First-principles data

Task: estimate the MACE-MPA-0 (machine-learned potential) result for Mo3Al5 in P4/mmm, No. 123 (sheared by +3% between the [110] and [001] axes).
Answer: strain energy 3.012 meV atom⁻¹ and shear stress 2.130 GPa

Q: What does PET-OMAD-S (machine-learned potential) give for Mg4TiN4 in P-43m, No. 215?
A: The frequency of the lowest Γ-point optical mode (negative values denote imaginary frequencies) is 196.8 cm-1.

Q: What does DFT (LDA) give for GeBr4 in P-43m, No. 215 (under biaxial strain of +1.5% in the (001) plane)?
A: The strain energy is 0.594 meV atom⁻¹ and the mean in-plane stress (negative in compression) is 0.196 GPa.

When unstrained ZrSi2 (Cmcm) is measured, the band gap is 0 eV (metallic, no gap).
Task: estimate the DFT (LDA) result for C49 ZrSi2 (under biaxial strain of +1% in the (001) plane).
Answer: calculated band gap E_g 0.00 eV

Task: estimate the DFT-PBEsol result for ordered Ta0.5Nb0.5Mo in P2/m, No. 10 (uniaxial strain ∥ [100]: +3.6%, transverse dimensions constant).
Answer: N(E) within ~0.2 eV of E_F 0.685 states/eV per atom, ⟨v_F⟩ 5.939 10⁵ m/s, strain energy 17.49 meV atom⁻¹ and σ_uniaxial (tensile > 0) 9.664 GPa

Task: estimate the PBE+D4 result for Ga2AlP3 in P3m1, No. 156 (under biaxial strain of +1.2% in the (0001) plane).
Answer: strain energy 3.505 meV atom⁻¹ and mean in-plane stress (negative in compression) 2.273 GPa

Q: What does DFT-r2SCAN give for ZrTa in P-3m1, No. 164?
A: The mean atomic volume is 20.5 Å^3/atom.

Measurements on CdTe (F-43m) find a band gap of 1.44 eV (298 K).
Q: What does DFT-PBE give for zinc-blende CdTe?
A: The calculated band gap E_g is 0.66 eV.

Q: What does PBEsol+U give for ordered ZnSe0.5Te0.5 in P3m1, No. 156 (under biaxial strain of -1% in the (11-20) plane)?
A: The strain energy is 1.772 meV atom⁻¹ and the mean in-plane stress (negative in compression) is -1.041 GPa.

Task: estimate the DFT (LDA) result for MgAg2SiTe4 in I-4, No. 82.
Answer: hole conductivity effective mass (directional harmonic mean) 0.219 m_e

In experiments on ZnSe (F-43m), the band gap is 2.67 eV (cubic, 300 K).
Task: estimate the DFT (LDA) result for sphalerite ZnSe.
Answer: calculated band gap E_g 1.28 eV

Task: estimate the DFT-PBEsol result for TaNb5C5 in Cm, No. 8.
Answer: mean atomic volume 12.0 Å^3/atom

Task: estimate the HSE06@PBE result for ZrGe3O8 in C222, No. 21 (under biaxial strain of -0.5% in the (001) plane).
Answer: calculated lowest direct bandgap 3.983 eV

Task: estimate the PET-MAD-S 1.6 (machine-learned potential) result for B3NPAs in P3m1, No. 156.
Answer: mean atomic volume 10.5 Å^3/atom

Q: What does DFT-PBE give for a sheet of GeSe?
A: The ionization energy is 4.48 eV.

Task: estimate the DFT-PBE result for TaWN2 in Pmm2, No. 25 (under biaxial strain of -1.5% in the (100) plane).
Answer: mean atomic volume 10.4 Å^3/atom

Q: What does HSE06@PBE give for monoclinic RbTaO3 (uniaxial strain ∥ [010]: +1.2%)?
A: The calculated band gap E_g is 5.36 eV.

In the lab, InN (P63mc) shows a volume of 15.39 Å³/atom (diffraction).
Task: estimate the PET-OMAD-S (machine-learned potential) result for zinc-blende InN.
Answer: mean atomic volume 15.5 Å^3/atom

Task: estimate the DFT-PBEsol result for a nanosheet of WTaTe4.
Answer: formation enthalpy -0.20 eV atom⁻¹

Task: estimate the DFT-PBE result for Ga5AlAs6 in Cm, No. 8.
Answer: hole conductivity effective mass (directional harmonic mean) 0.067 m_e

Q: What does DFT-PBE give for FeCoB in Amm2, No. 38 (uniaxial strain ∥ [100]: +3%)?
A: The mean atomic volume is 8.9 Å^3/atom.

In the lab, Au (Fm-3m) shows a C44 of 42 GPa (cubic, single crystal, 296.5 K).
Q: What does revPBE give for Au in Fm-3m?
A: The second-order elastic constant C44 is 25.24 GPa.

Task: estimate the SCAN result for RbCdF3 in Pm-3m, No. 221 (in the CsCdF3 lattice).
Answer: calculated band gap E_g 3.73 eV

Task: estimate the DFT (LDA) result for orthorhombic WTe2.
Answer: N(E) within ~0.4 eV of E_F 0.280 states/eV per atom

When Co2As (phase not stated) is measured, the formation enthalpy is -39.7 kJ/mol, or -0.137 eV/atom (298.15 K).
Task: estimate the DFT-r2SCAN result for Co2As in P4/nmm, No. 129 (remark: doubtful: it includes the strain energy of another functional's geometry).
Answer: formation enthalpy -0.03 eV atom⁻¹

Task: estimate the PET-OMat-S (machine-learned potential) result for ordered HgS0.5Te0.5 in P63mc, No. 186.
Answer: mean atomic volume 31.9 Å^3/atom

Task: estimate the DFT-PBEsol result for Cd3SeTe2 in P3m1, No. 156 (uniaxial strain ∥ [0001]: -3.6%).
Answer: mean atomic volume 31.8 Å^3/atom

As measured, HgS (cinnabar, P3121) has a highest zone-centre phonon of 347.6 cm⁻¹ (powder, Raman spectroscopy).
Q: What does Stillinger-Weber (force field) give for HgS in P63mc (remark: without LO-TO splitting)?
A: The highest phonon wavenumber at q = 0 (without LO–TO splitting) is 349 cm-1.

Q: What does DFT-PBE give for Cd2AsI in P-6m2?
A: The calculated band gap E_g is 0.00 eV.

Task: estimate the MACE-MPA-0 (machine-learned potential) result for PbHgTe2 in P-4m2, No. 115.
Answer: formation enthalpy -0.19 eV atom⁻¹

Task: estimate the rigid-ion Morse (force field) result for rock-salt ZnO (under biaxial strain of -1% in the (111) plane).
Answer: strain energy 2.310 meV atom⁻¹ and mean in-plane stress (negative in compression) -4.159 GPa

Q: What does DFT-PBE give for Sb2PAs in P-4m2, No. 115 (remark: without LO-TO splitting)?
A: The highest phonon wavenumber at q = 0 (without LO–TO splitting) is 232 cm-1.